In1 Li3 (space group Fm-3m, No. 225) was studied in GGA-PBEsol, where its minimum optical phonon frequency ω_min at the Γ point (imaginary modes negative) equals 202.7 cm-1.

Experimentally, SiO2 (P63/mmc) at ambient pressure has a volume of 15.23 Å³/atom (diffraction). beta-tridymite SiO2 (space group P63/mmc) (at 2 GPa) was studied in MACE-MPA-0 (machine-learned potential), where its volume per atom equals 17.1 Å^3/atom.

B4 Co2 Ni1 Pt1 (space group Pm, No. 6) (biaxial ε∥ = -0.5%, (100) plane) was studied in GGA-PBEsol, where its density of electronic states g(E) within roughly 0.2 eV on either side of the Fermi level equals 0.523 states/eV per atom, its strain energy Es equals 0.532 meV per atom and its average in-plane stress (tensile positive) equals -1.967 GPa.

PtIrSi2 (space group Pmn21) (+2% biaxial strain in the (001) plane) was studied in DFT-LDA, where its volume per atom equals 14.7 Å^3/atom.

Mo1 S2 Te2 W1 (space group P3m1, No. 156) (+0.8% uniaxial strain parallel to [1-100]) was studied in HSE06@PBE, where its theoretical Eg equals 0.63 eV.

As measured, Ag1 Au1 S1 (petrovskaite) has a density of 9.44 g/cm³ (X-ray density). Within GGA-PBEsol, Ag1 Au1 S1 (space group Fddd, No. 70) is found to have a lattice constant a of 9.553 angstrom, a b-axis lattice constant of 9.985 angstrom, a length of lattice vector c of 10.14 angstrom, a density of 9.255 g/cm^3, an average distance from each atom to its closest neighbor of 2.412 angstrom and a min. S–1NN distance of 2.307 angstrom.

When unstrained AgO (P21/c) is measured, the band gap is 1.1 eV (upper end of a quoted experimental range). AgO (space group P42/mmc) (-0.75% biaxial strain in the (001) plane) was studied in DFT-LDA, where its theoretical Eg equals 0.00 eV.

Cd5 Mg1 Se6 (space group P3m1, No. 156) was studied in r²SCAN, where its minimum optical phonon frequency ω_min at the Γ point (imaginary modes negative) equals 22.10 cm-1.